Within HSE06, SrCdOS [P6$_{3}$mc, #186] is found to have a computed band gap of 3.00 eV.

LaZnSb2 [P4/nmm] was studied in r2SCAN+rVV10, where its formation energy equals -0.77 eV/atom.

A (101) slab of AgAlSeS [I2$_{1}$2$_{1}$2$_{1}$, #24] was studied in band alignment in G0W0 (on r2SCAN's bands), where its ionisation energy by G0W0 equals 7.05 eV and its electron affinity by G0W0 at the most stable face equals 4.05 eV.

RbLiTl$_{2}$O$_{4}$ [R3m, #160] (element: Li, temperature: 600, vacancies: 2) was studied in PET-MAD, by classical dynamics, where its log10 of Li's tracer diffusion coefficient (or its upper limit) at 600 K with 2% of its sites empty, in dynamics under a universal potential equals -5.29 cm²/s, its log10 of Li's ionic conductivity (or its upper limit) at 600 K with 2% of its sites empty, in dynamics under a universal potential equals -0.80 S/cm and its activation energy of Li's diffusion with 2% of its sites empty, in dynamics under a universal potential equals 0.26 eV.

In the lab, LiIr (P-6m2) shows a volume of 13.36 Å³/atom (diffraction). Within r2SCAN+rVV10, LiIr [P6$_{3}$/mmc, #194] is found to have a volume of 13.1 Å³/atom.

Within r2SCAN+rVV10, Cs$_{2}$Ta$_{3}$SnSb$_{4}$ [R-3m, #166] is found to have a magnetic moment of 0.00 μB/atom.

A (100) slab of ThRu$_{3}$C [Pm-3m, #221] was studied in RPBE, where its adsorption energy of N by RPBE equals -1.08 eV.

Within PBE, H2N–Si(O)–O–Si–CH3 dimers is found to have a strain and crowding energy of 0.64 eV per dimer and an ionisation energy of 3.87 eV.